First-principles data

Compound	Symmetry	Functional	Calculated E_gap [eV]	measured
aluminogermanate sodalite Li4Al3Ge3O12Cl	-	HSE06	5.9	-
AgInMo2O8	P-3m1	GW (G0W0@r2SCAN)	5.7	AgInMo2O8 (phase not stated): optical gap = 2.25 eV (powder, nanostructure, hydrothermal nanosheets, from absorption edge, UV-vis diffuse reflectance)
Li2C2N8·2H2O	P-1	GW (G0W0@r2SCAN)	7.3	-
Pd3PtGa	Pnma	r2SCAN	0.0	-
PaNp2S3	C2/m	HSE06	0.0	-
Cs2Li4BiSb	Pmm2	HSE06	1.2	-
C4H12AgCsN2O8S4	C2/c	HSE06	5.9	-
MnN2F4	C2/m	HSE06	3.1	-
C12S2Cl10	C2/c	HSE06	3.5	-
Ag2InGaSe4	I-4	HSE06	1.2	AgGa0.5In0.5Se2 (alloy, I-42d): band gap = 1.4 eV (optical transmission edge)
(O2)PbF5	P-1	HSE06	2.9	-
BaCaCu2As2	P-3m1	HSE06	0.1	-
Mg2Zr	Cmcm	r2SCAN	0.0	-
KBe2GaF8	C2/m	HSE06	8.6	-
Ca2Pd3Au3	Pmmm	r2SCAN	0.0	-
RbCr2PaO8	C2/m	HSE06	2.0	-